| compound | symmetry | system | functional | remark | maximum zone-center phonon frequency (no LO-TO splitting) [cm-1] | lab value |
|---|---|---|---|---|---|---|
| trigonal Hf1 Se2 Te2 Ti1 | P3̄m1, No. 164 | +1.5% uniaxial strain along [11-20], other dimensions held | HSE06+D3(BJ) | without LO-TO splitting | 303 | - |
| tetragonal B1 In3 Sb4 | I4̄2m, No. 121 | - | MACE-MPA-0 (machine-learned potential) | without LO-TO splitting | 405 | - |
| triclinic Al1 P1 Se3 Te1 | P1, No. 1 | - | MACE-MPA-0+D3(BJ) (machine-learned potential) | without LO-TO splitting | 375 | - |
| tetragonal Pb2 Sn1 Sr1 Te4 | P4/mmm, No. 123 | - | HSE06 hybrid DFT | without LO-TO splitting | 140 | - |
| In5Al2P4As3 | R3m | +2.4% biaxial strain in the (0001) plane, other dimensions held | r2SCAN meta-GGA | without LO-TO splitting | 422 | - |
| monoclinic O6 Ti2 Zr1 | Cm, No. 8 | at 5 GPa | DFT (PBEsol) | without LO-TO splitting | 812 | - |
| orthorhombic CuSiO₃ (copper(II) metasilicate) | Pmma, No. 51 | +1.5% uniaxial strain along [010] | HSE06+D3(BJ) | not the ground state; without LO-TO splitting | 1119 | - |
| monoclinic Hg1 Mg1 S4 Sn2 | P2/m, No. 10 | - | PET-OMAD-S (machine-learned potential) | without LO-TO splitting | 249 | - |
| hexagonal In1 Mn1 | P6/mmm, No. 191 | - | HISS | without LO-TO splitting | 237 | - |
| KPbTlBr6 | P312 | - | r2SCAN meta-GGA | without LO-TO splitting | 144 | - |
| delafossite silver aluminium oxide | R3̄m, No. 166 | at 3 GPa | DFT (PBEsol) | without LO-TO splitting | 710 | AgAlO2 (3-layer polytype, R-3m) at ambient pressure: highest zone-centre phonon 711 cm⁻¹ (powder, Raman) |
| rhombohedral Al3 In1 P2 Sb2 | R3m, No. 160 | +0.5% biaxial strain in the (0001) plane | r2SCAN meta-GGA | without LO-TO splitting | 431 | - |
| hexagonal Cu1 Ga1 Hf1 | P6̄m2, No. 187 | - | SevenNet-l3i5 (machine-learned potential) | without LO-TO splitting | 240 | - |
| tetragonal F1 Na3 O4 | I4/mmm, No. 139 | - | SevenNet-l3i5 (machine-learned potential) | without LO-TO splitting | 1162 | - |
| tetragonal In1 Ni6 W1 | P4/mmm, No. 123 | - | PET-OMat-S (machine-learned potential) | without LO-TO splitting | 261 | - |
| hexagonal As4 Br1 K1 O6 | P6/mmm, No. 191 | - | r2SCAN meta-GGA | without LO-TO splitting | 813 | - |
| tetragonal Au1 Zr1 | P4/nmm, No. 129 | - | r2SCAN meta-GGA | without LO-TO splitting | 214 | - |
| In2Al3N3P2 | R3m | - | PET-OMAD-S (machine-learned potential) | without LO-TO splitting | 692 | - |
| hexagonal Mg1 Mo1 N2 | P6₃/mmc, No. 194 | -1% uniaxial strain along [0001] | AM05 | without LO-TO splitting | 794 | - |
| BeCdO2 | I-42d | at 3 GPa | DFT (PBEsol) | without LO-TO splitting | 720 | - |
| hexagonal FeB (iron monoboride) | P6̄m2, No. 187 | +0.75% biaxial strain in the (11-20) plane | HSE06 hybrid DFT | without LO-TO splitting | 634 | - |
| NiAs-type scandium monotelluride | P6₃/mmc, No. 194 | -2% uniaxial strain along [1-100] | r2SCAN meta-GGA | without LO-TO splitting | 217 | - |
| W4Nb7Mo | I4/mmm | on the lattice of Ta4Nb7Mo | DFT (PBEsol) | without LO-TO splitting | 231 | - |
| tetragonal Ir2 Pt1 Ti3 | P4/mmm, No. 123 | +2.4% biaxial strain in the (001) plane, other dimensions held | r2SCAN meta-GGA | without LO-TO splitting | 288 | - |